Computed values

HSE run on CuMg2InS4 (I-42m) finished: calculated minimum direct band gap = 2.41 eV, calculated SOC-corrected band gap = 2.39 eV
HSE run on KScO2 (R-3m) finished: calculated minimum direct band gap = 5.89 eV
HSE run on tetragonal Cd3BeS4 (I-42m) finished: calculated minimum direct band gap = 2.75 eV
HSE run on orthorhombic Al4SiC4 (Pnma) finished: calculated minimum direct band gap = 2.07 eV, mass per unit volume = 3.05 g/cm³, energy relative to competing phases = 32 meV/atom [measured: Al4SiC4 (hexagonal, P63mc): density 3.03 g/cm³; Al4SiC4 (hexagonal wurtzite-type Al4SiC4, P63mc): smallest direct gap 3.2 eV (phase modulated spectroscopic ellipsometry)]
HSE run on orthorhombic Bi2MgO5 (Pbca) finished: calculated minimum direct band gap = 1.68 eV
HSE run on rhombohedral Al3O3N (R-3m) finished: calculated minimum direct band gap = 5.90 eV, mass per unit volume = 3.75 g/cm³, energy relative to competing phases = 54 meV/atom [measured: Al3O3N (cubic, Fd-3m): density 3.78 g/cm³ (calculated from lattice parameter)]
r2SCAN+U run on Ba2YV3O11 (P21/c) finished: calculated minimum direct band gap = 3.90 eV, calculated SOC-corrected band gap = 3.89 eV
HSE run on tetragonal BaAg2SnS4 (I-42m) finished: calculated minimum direct band gap = 2.21 eV
HSE run on CaScO(BO3) (Pnma) finished: calculated minimum direct band gap = 6.19 eV
HSE run on Sb2SiTe4 (R-3m) finished: calculated minimum direct band gap = 0.45 eV, calculated SOC-corrected band gap = 0.10 eV
HSE run on rhombohedral Sc2Zr5O13 (R3) finished: calculated minimum direct band gap = 5.61 eV, calculated SOC-corrected band gap = 5.50 eV, mass per unit volume = 5.50 g/cm³, energy relative to competing phases = 40 meV/atom [measured: Sc2Zr5O13 (R-3): density 5420 kg/m³]
HSE run on tetragonal Ga2SiTe (P-4m2) finished: calculated minimum direct band gap = 1.74 eV, calculated SOC-corrected band gap = 0.66 eV